Task: estimate the vdW-DF2 result for MgAgAs-type ErPdSb.
Answer: lattice constant a 6.753 Å
As measured, ErPdSb (F-43m) has a = 6.472 Å (single crystal, single-crystal X-ray diffraction).

Q: What does B3LYP give for CaCu5-type lanthanum pentanickel?
A: The lattice constant a is 4.996 Å and the lattice constant c is 4.155 Å.
When LaNi5 (P6/mmm) is measured, a = 5.015, c = 3.987 Å (CaCu5 type).

Task: estimate the HSEsol result for Li4GeS4 (Pnma).
Answer: lattice constant a 13.962 Å, lattice constant b 7.682 Å and lattice constant c 6.084 Å
Experiment gives it a = 14.034, b = 7.755, c = 6.15 Å (diffraction, on the paper's own axes).

Q: What does vdW-DF-cx give for NbAu₂ (P6/mmm, hexagonal)?
A: The lattice constant a is 4.631 Å and the lattice constant c is 2.733 Å.
Measurements on it find a = 4.61, c = 2.72 Å (diffraction).

Q: What does revPBE give for Mn2Mo3O8 (P63mc)?
A: The lattice constant a is 5.851 Å and the lattice constant c is 10.388 Å.
In experiments on Mn2Mo3O8 (P63mc), a = 5.795 Å (Zn2Mo3O8 type, hexagonal).

Task: estimate the PBE result for Ce₆Si₄S₁₇ (P1̄, triclinic).
Answer: lattice constant a 8.994 Å, lattice constant b 10.092 Å, lattice constant c 14.437 Å, cell angle α 82.21 degrees, cell angle β 86.43 degrees and cell angle γ 89.31 degrees

Q: What does r²SCAN+D3 give for monoclinic GaTe (C2/m)?
A: The lattice constant a is 17.629 Å, the lattice constant b is 4.083 Å, the lattice constant c is 10.552 Å and the cell angle β is 105.40 degrees.
In experiments on GaTe (C2/m), a = 17.404, b = 4.077, c = 10.456 Å (on the paper's own axes).

Task: estimate the BLYP result for UN (Fm-3m).
Answer: lattice constant a 4.957 Å
Measurements on UN (Fm-3m) find a = 4.89 Å.

Q: What does vdW-DF2 give for kosmochlor (NaCrSi₂O₆)?
A: The lattice constant a is 9.805 Å, the lattice constant b is 8.862 Å, the lattice constant c is 5.382 Å and the cell angle β is 107.80 degrees.
Experimentally, it has a = 9.572, b = 8.709, c = 5.268 Å (single crystal, single-crystal X-ray diffraction, on the paper's own axes).

Task: estimate the HSE06 result for PbTaSe₂ (P6̄m2, hexagonal).
Answer: lattice constant a 3.450 Å and lattice constant c 9.409 Å
When it is measured, a = 3.447, c = 9.353 Å (295 K, powder X-ray diffraction).

Q: What does PBE give for Ba₄Ge₃S₉Cl₂ (P6₃, hexagonal)?
A: The lattice constant a is 9.988 Å and the lattice constant c is 12.225 Å.
Experimentally, Ba4Ge3S9Cl2 (P63) has a = 9.82, c = 12.054 Å (hexagonal).

Task: estimate the PBE0 result for CdCl2-type nickel chloride (R3̄m, rhombohedral).
Answer: lattice constant a 3.491 Å and lattice constant c 19.877 Å
In experiments on NiCl2 (R-3m), a = 3.478, c = 17.41 Å.

Task: estimate the r²SCANh result for α-indium(I) chloride (P2₁3, cubic).
Answer: lattice constant a 12.390 Å
In experiments on it, a = 12.368 Å (cubic).

Q: What does rVV10 give for BaCuTeF (P4/nmm, tetragonal)?
A: The lattice constant a is 4.474 Å and the lattice constant c is 9.398 Å.
In experiments on it, a = 4.43, c = 9.371 Å (cell quoted from ICSD entry 245624).

Task: estimate the r²SCAN+D3 result for TbB4 (P4/mbm).
Answer: lattice constant a 7.085 Å and lattice constant c 4.008 Å
Experiment gives it a = 7.118, c = 4.029 Å (tetragonal).

Task: estimate the BEEF-vdW result for 1T-tin diselenide.
Answer: lattice constant a 3.902 Å and lattice constant c 6.760 Å
In the lab, it shows a = 3.811, c = 6.141 Å (diffraction).